Computed values

crystal, symmetry, system, method, remark, result, experiment
3R-CuInO₂, -, +1% axial strain along [0001] at fixed cross-section, evGW@r2SCAN, -, "calculated direct gap Eg,dir 2.747 eV", -
In₂TaNbO₈, #3, (010) in-plane biaxial strain of +1.5%, r²SCAN, -, lowest q = 0 optical phonon frequency ν_opt (minus sign if imaginary) 111.4 cm⁻¹; average electronic part of the relative permittivity 4.704; static refractive index n(0) averaged over directions 2.169, -
HfSiO₄, #186, with the lattice vectors of TiSiO₄, GGA-PBEsol, -, lowest q = 0 optical phonon frequency ν_opt (minus sign if imaginary) -211.2 cm⁻¹, -
CsNaAg₂Se₂, #164, -, PET-OMAD-S (machine-learned potential), -, elastic tensor component C44 14.62 GPa; Voigt-Reuss-Hill Poisson ratio ν_VRH 0.279; longitudinal sound velocity vl (polycrystalline) 3.105 km/s; isotropic aggregate VS 1.720 km/s; θD from elastic constants 192.9 K, -
Ti₂IrSi₂, #71, -, AM05, -, electronic density of states near the Fermi level (within about 0.2 eV) 0.791 states/eV per atom, -
zinc blende CoN, -, at 12 GPa, WC, -, calculated energy band gap 0.00 eV, -
Ba₂Sr₂ZnAu, #115, -, WC, -, volume 36.7 Å3/atom, -
Ag₂WSe₄, #121, -, rev-vdW-DF2, -, directionally averaged hole effective mass (harmonic mean) 0.729 mₑ, -
Au₂HfCl₂Br₄, #12, with the lattice vectors of Tl₂HfCl₂Br₄, GGA-PBEsol, without LO-TO splitting, ω_max(Γ) 264 cm⁻¹, -
InAl₃P₃Sb, #25, (001) in-plane biaxial strain of -3%, r2SCAN+rVV10, -, energy difference ΔE with respect to the unstrained lattice 15.98 meV/atom; avg. in-plane stress (+ = tension) -3.729 GPa, -
Zn₂Si, #164, -, rSCAN, -, E_f 0.28 eV per atom, -
AgCuIn₂Te₄, #82, at 4 GPa, PBE0, -, calculated energy band gap 1.82 eV, -
Hf2Mn3Ga, R-3m, -0.5% biaxial strain in the (0001) plane, mBEEF, -, electronic density of states near the Fermi level (within about 0.2 eV) 0.804 states/eV per atom; energy difference ΔE with respect to the unstrained lattice 1.152 meV/atom; avg. in-plane stress (+ = tension) -2.114 GPa, -
BaScPdCd, #160, -, r²SCAN, -, E_f -0.40 eV per atom, -
TlAlPAs, #9, -, PET-OMat-S (machine-learned potential), without LO-TO splitting, ω_max(Γ) 417 cm⁻¹, -
Mg2Pb3S3Se2, R-3m, -, GGA-PBEsol, -, volume 23.5 Å3/atom, -
LiBaBO₃, #12, -, OFR2, -, volume 12.1 Å3/atom, LiBaBO3 (P21/c): volume = 12.03 Å³/atom (diffraction)
FrBiBr₆, #148, -, mBEEF, -, E_f -0.89 eV per atom, -
AlAsO₄, #216, -, r2SCAN+D3(BJ)-ATM, doubtful, directionally averaged hole effective mass (harmonic mean) 1.789 mₑ, -
BaSr3Pt2I2, Pm, -, GGA-PBEsol, -, longitudinal sound velocity vl (polycrystalline) 2.812 km/s; isotropic aggregate VS 1.521 km/s; θD from elastic constants 158.8 K, -
HfTi₂, #187, -, AM05, -, electronic density of states near the Fermi level (within about 0.2 eV) 1.105 states/eV per atom; ⟨vF⟩ 2.450 10⁵ m/s; Drude plasma energy ħω_p averaged over directions 3.659 eV; Drude ħω_p (ab-plane component) 3.663 eV; ωp ∥ c 3.650 eV; direction-averaged ρλ 11.52 10⁻¹⁶ Ω m², -
Ga₂Se₂S, #8, -, vdW-DF3-opt1, -, E_f -0.55 eV per atom, -
Cd3HgSn4S4, Cm, -1% uniaxial strain along [001], r2SCAN-L, -, electronic density of states near the Fermi level (within about 0.4 eV) 0.210 states/eV per atom, -
LuHf₂NbO₈, #82, -, TPSSh, -, calculated energy band gap 4.46 eV, -